First-principles data

Within r²SCAN+SOC, Hf8C3N2 [C2/m, monoclinic] is found to have a density of states within about 0.4 eV of the Fermi level of 0.379 states/eV per atom.
ordered Cd0.5Hg0.5S [P-4m2, tetragonal] was studied in SCAN+rVV10 (remark: doubtful: it includes the strain energy of another functional's geometry), where its formation energy equals -0.5 eV per atom.
Within HSE06 hybrid DFT, the (111) surface of Mg6Bi2N [Fm-3m] (10.4 Å film) (remark: doubtful: it includes the strain energy of another functional's geometry) is found to have a surface energy of 0.5 J/m².
Within MS1, K2NaBP2 [C2/m] is found to have a computed widest gap near the Fermi level of 2.266 eV and a computed gap between filled and empty levels of 2.266 eV.
A neutral O interstitial in Zr3ZnIn2 [P4/mmm, tetragonal] (pure-element reservoirs, 24-atom supercell) was studied in HSE06 hybrid DFT (remark: doubtful: it includes the strain energy of another functional's geometry), where its formation energy equals -3.4 eV.
Within HSE06 hybrid DFT, a 2D form of Pb2CdO2I2 is found to have an ionization potential of 6.2 eV.
HfTaGe(001) [I4/mmm, tetragonal] (14.6 Å thick film) was studied in WC (remark: doubtful: it includes the strain energy of another functional's geometry), where its surface energy equals 1.9 J/m².
TiVRhGa(110) [F-43m, cubic] (10.8 Å thick film) was studied in r²SCAN+D3(BJ)-ATM, where its surface energy equals 2.5 J/m².
A neutral Sc vacancy (next to 4 Ag, 1 Al, 3 In and 6 Sc) in Sc4Ag2InAl [R-3m, rhombohedral] (pure-element reservoirs, 32-atom supercell) was studied in MACE-MPA-0 (machine-learned potential), where its formation energy equals 1.9 eV.
The (100) surface of Bi3SbS6 [Cmc21] (10.9 Å film) was studied in PET-MAD-S 1.6 (machine-learned potential) (remark: doubtful: the cells may differ in a second way, such as a distortion that only some of them made, so their differences needn't come from the stated change), where its surface energy equals 0.1 J/m².
CaAl2S2Se2 [Cccm, orthorhombic] was studied in CAM-B3LYP, where its computed widest gap near the Fermi level equals 7.113 eV and its computed gap between filled and empty levels equals 7.113 eV.
TaNb3Ni4Si4 [Pm, monoclinic] was studied in SevenNet-l3i5 (machine-learned potential), where its formation energy equals -0.7 eV per atom.
Ti5V3C2N2(010) [Cm, monoclinic] (6.8 Å thick film) was studied in SOGGA, where its work function equals 3.5 eV.
CsRu2AsP [Cmcm] was studied in r2SCAN meta-GGA, where its density equals 6.143 g/cm³, its mean distance to the nearest neighbour equals 2.589 Å, its lattice constant a equals 5.775 Å, its lattice constant b equals 14.26 Å, its lattice constant c equals 5.790 Å and its mean distance from As to its 4 nearest neighbours equals 2.423 Å.
Within DFT (PBEsol), monoclinic MgWO4(001) (4.9 Å thick film) is found to have an electron affinity of 3.4 eV.
Within DFT (PBEsol), Se incorporated on the Te sublattice (site 1 of 2) in ordered PbS0.4Te0.6 [C2/m, monoclinic] (substitution level 1/9) is found to have a substitution energy of -0.3 eV.
Within OFR2, a neutral Mo-on-W antisite in WMo2Se2Te4 [P-6m2] (36-atom cell, from the pure elements) (remark: doubtful: it includes the strain energy of another functional's geometry) is found to have a formation energy of -0.4 eV.
Vanadium incorporated on the S sublattice in BaSrS2O8 [P-3m1, trigonal] (substitution level 1/6) was studied in r2SCAN meta-GGA, where its net spin moment of the cell equals 1 μB and its largest spin moment on one atom equals 0.290 μB.
Within r2SCAN meta-GGA, the (11-20) surface of Hf2ZrC2N [P-3m1] (4.9 Å film) is found to have a mean distance to the nearest neighbour of 2.240 Å, a distance between the film's outermost nuclei of 3.236 Å and a shortest distance between two atoms of 2.213 Å.
HfFe5B2 [Immm] was studied in HSE06 hybrid DFT, where its largest spin moment on one atom equals 2.807 μB.
Ni2AgCu3 [P4/mmm, tetragonal] was studied in r2SCAN meta-GGA, where its lattice constant a equals 2.686 Å, its density equals 9.554 g/cm³, its mean distance to the nearest neighbour equals 2.482 Å and its mean distance from Ni to its 12 nearest neighbours equals 2.523 Å.
Within DFT (PBEsol), P incorporated on the Te sublattice (site 1 of 4) in Cd3STe2 [P1, triclinic] (substitution level 1/8) is found to have a substitution energy of 1.3 eV.
The (110) surface of Ca2YAg [P4mm] (5.2 Å film) was studied in r²SCAN+SOC, where its density of states within about 0.2 eV of the Fermi level equals 0.906 states/eV per atom.
Within GW (G0W0@r²SCAN), a neutral Te vacancy (site 4 of 4) in Cd4ZnSeTe4 [Cm, monoclinic] (calculated in a cell of 30 atoms) is found to have a computed widest gap near the Fermi level of 1.465 eV and a computed gap between filled and empty levels of 1.465 eV.
Ni3In(10-10) [P63/mmc, hexagonal] (9.1 Å thick film) was studied in DFT (PBEsol), where its density of states within about 0.2 eV of the Fermi level equals 1.074 states/eV per atom, its spin polarisation near the Fermi level equals -41.98 % and its largest spin moment on one atom equals 0.355 μB.
KFe2Se3 [Cmcm, orthorhombic] was studied in DFT (PBEsol), where its net magnetic moment equals 0.1 μB per atom.
Within r2SCAN meta-GGA, a neutral native As interstitial in SrPtCuAs2 [P4/nmm, tetragonal] (calculated in a cell of 30 atoms) is found to have a largest shift of a host atom of 1.113 Å.
Within PET-MAD-S 1.6 (machine-learned potential), MgZn3Sn2SO7 [Cm, monoclinic] (intermediate pair configuration) is found to have an interaction energy of the pair (negative for attraction) of -0.851 eV.
Within HSE06 hybrid DFT, V2AlC [R3m, rhombohedral] (remark: doubtful: it includes the strain energy of another functional's geometry) is found to have a formation energy of -0.6 eV per atom. Experiment gives V2AlC (P63/mmc) a formation enthalpy of -188.3 kJ/mol (298 K, from measured equilibrium temperature).
A neutral Ni vacancy in La2Ni2Ga [Cmmm, orthorhombic] (calculated in a cell of 30 atoms) was studied in DFT (PBEsol), where its density of states within about 0.4 eV of the Fermi level equals 0.806 states/eV per atom.
Cu2AgInP2O8 [C2/m, monoclinic] was studied in GAM (remark: doubtful: it includes the strain energy of another functional's geometry), where its formation energy equals -1.4 eV per atom.
Within HSE03, Ta3Co6AsP5 [P31m, trigonal] (intermediate pair configuration) (remark: doubtful: it includes the strain energy of another functional's geometry) is found to have an interaction energy of the pair (negative for attraction) of -0.031 eV.